DFT results

compound & space group & system & expt. & method & remark & result \\
\hline
InGaNSb & #156 & - & - & PET-OMAD-S (machine-learned potential) & - & volume 19.7 Å³/atom \\
B1 NaF & - & - & highest zone-centre phonon = 250.5 cm⁻¹ & PBEsol & without LO-TO splitting & top optical phonon 245 cm-1 \\
Li2SrGa2 & #139 & +1% (001) biaxial strain & - & PBE & - & volume 22.7 Å³/atom \\
KLaZr2O6 & #121 & +1.6% (001) biaxial strain & - & HSE06@PBE & - & theoretical smallest direct gap 5.407 eV \\
MoCrO4 & #65 & - & - & PBE & doubtful: the cell's symmetry or starting geometry may have kept it from a lower structure & volume 10.5 Å³/atom \\
NaLiCl2 & P4/mmm & -4.5% biaxial strain in the (001) plane, other dimensions held & - & WC & - & theoretical smallest direct gap 5.770 eV \\
Cu3N & #221 & under uniaxial strain of -2.4% in the [001] direction & - & AM05 & - & lowest optical phonon at the zone centre (negative if imaginary) 59.25 cm⁻¹ \\
GeSe & - & two-dimensional (2D) nanosheet, under an in-plane biaxial strain of -1% & - & PBEsol & - & ionization energy 4.12 eV \\
CdZnO2 & #156 & +0.5% (0001) biaxial strain & - & PBE & without LO-TO splitting & top optical phonon 504 cm-1 \\
MgZnO2 & #74 & - & - & r2SCAN & - & energy of formation -2.30 eV/atom \\
Ga2InP2As & #44 & - & - & PBE0@PBE & - & theoretical band gap 2.17 eV \\
BaHfTi2O7 & #74 & at p = 4 GPa & - & LDA & - & theoretical band gap 2.53 eV \\
LaCrGe3 & #194 & -1% (0001) biaxial strain & - & PBEsol & - & strain normal to the (0001) plane 0.541 % \\
hexagonal Na3Sb & - & under uniaxial strain of +2% in the [1-100] direction & Na3Sb (hexagonal, Na3As type, P63/mmc): band gap = 1.1 eV (n-type) & LDA & - & theoretical band gap 0.31 eV \\
LaPtSb & #187 & - & - & PBE & - & density of states within about 0.2 eV of the Fermi level 0.437 states/eV per atom; mean Fermi velocity 3.628 10⁵ m/s; shear modulus (Hill average) 26.47 GPa; Young's modulus (Hill average) 72.03 GPa; elastic constant C11 157.2 GPa; elastic constant C12 125.0 GPa \\
GeSiO4 & #20 & - & - & optB88-vdW & doubtful: it includes the strain energy of another functional's geometry & energy of formation -2.19 eV/atom \\